Calculated properties

With HSE06, we obtain for tetragonal PtB in I4/mmm (sheared by +1.8% between the [110] and [001] axes) a calculated band gap of 0.00 eV.
With WC, we obtain for hexagonal Bi2In2Ca in P6_3/mmc a calculated band gap of 0.00 eV.
Calculations on tetragonal Nb2CuSb3 in P-4m2 with rev-vdW-DF2 yield a calculated band gap of 0.00 eV.
Calculations on rhombohedral ordered Cd0.625Hg0.375Se0.75Te0.25 in R3m (-1.5% uniaxial deformation along [1-100]) with HISS yield a calculated band gap of 0.47 eV.
Calculations on Sr2WTiO6 in C2/m with r²SCAN+rVV10 yield a calculated band gap of 0.00 eV.
Calculations on hexagonal MnI3 in P6_3/mcm with PBEsol+SOC yield a calculated band gap of 0.00 eV.
With HSE06, we obtain for TiMo4In in F-43m a calculated band gap of 0.00 eV.
With HSE06, we obtain for D022 VPd3 in I4/mmm a calculated band gap of 0.00 eV.
Calculations on Li2HgSnS2Te2 in C2 (+3.6% shear strain between [010] and [001]) with HSE06 yield a calculated band gap of 1.88 eV.
Calculations on orthorhombic PtBaO3 in Cmcm (at the lattice parameters of SrPtO3) with r2SCAN yield a calculated band gap of 1.00 eV.
Calculations on GaScN2 in P-3m1 with rev-vdW-DF2 yield a calculated band gap of 1.82 eV.
With HSE06, we obtain for orthorhombic TiNb3N3 in Immm a calculated band gap of 0.00 eV.
With HSE03, we obtain for orthorhombic GaMnZr2Hf3Sb2 in Amm2 (↑↓↑↓ spin stacking of (100) planes) a calculated band gap of 0.00 eV.
With r²SCAN+D3(BJ), we obtain for orthorhombic C3H5P3O8 in Cmc2_1 a calculated band gap of 5.54 eV.
Calculations on γ-Si3N4 in Fd-3m (+0.8% uniaxial deformation along [110]) with HSE06 yield a calculated band gap of 4.66 eV. In experiments on unstrained Si3N4 (γ, spinel, Fd-3m), the band gap is 5.05 eV.
Calculations on tetragonal GaK2H5 in P4/mmm with PBEsol yield a calculated band gap of 0.94 eV.
Calculations on tetragonal YLa2O2 in I4/mmm (+2.4% uniaxial deformation along [100]) with r2SCAN yield a calculated band gap of 0.00 eV.
With v2-sregTM, we obtain for IrNi5 in P-62m (at 8 GPa) a calculated band gap of 0.00 eV.
With PBE0, we obtain for orthorhombic P2S3 in Pnma a calculated band gap of 2.07 eV.
Calculations on orthorhombic CuC2N3 in Cmcm with PBEsol+D3(BJ) yield a calculated band gap of 2.44 eV.
With HSE06, we obtain for rhombohedral Pb4HgSe5 in R-3m a calculated band gap of 0.84 eV.
Calculations on InAlAs2 in P3m1 with evGW0@r²SCAN yield a calculated band gap of 1.58 eV.
With HSE06, we obtain for hexagonal CoReGe in P-62m a calculated band gap of 0.00 eV.
With WC, we obtain for trigonal WTaHfN3 in P3m1 a calculated band gap of 0.00 eV.
Calculations on stannite Ag2ZnSiSe4 in I-42m with TASK yield a calculated band gap of 1.65 eV.
Calculations on tetragonal Cu4Zr6LuY in I4mm with PBEsol yield a calculated band gap of 0.00 eV.
With PBEsol+DMFT, we obtain for tetragonal MnKCsCl4Br2 in I-4m2 a calculated band gap of 1.33 eV.
Calculations on RaSb2O6 in P-31m (+1.5% biaxial strain in the (0001) plane) with HSE06 yield a calculated band gap of 4.30 eV.
Calculations on open-framework Si (Si24) in Cmcm (+1.12% shear strain between [010] and [100]) with PBEsol yield a calculated band gap of 0.39 eV. As measured, unstrained Si (Si24, orthorhombic, Cmcm) has a band gap of 1.3 eV (direct, approximate value).
Calculations on CuAu-ordered InCuS2 in P-4m2 (+1.6% isotropic strain within the (001) plane) with evGW0@r²SCAN yield a calculated band gap of 0.46 eV. When unstrained InCuS2 (chalcopyrite, I-42d) is measured, the band gap is 1.6 eV (single crystal, optical absorption).
Calculations on Rh4NiMn5 in P3m1 with HSE06 yield a calculated band gap of 0.00 eV.
Calculations on tetragonal ordered Mg2PBr0.5Cl0.5 in I-4 with HSE06 yield a calculated band gap of 2.66 eV.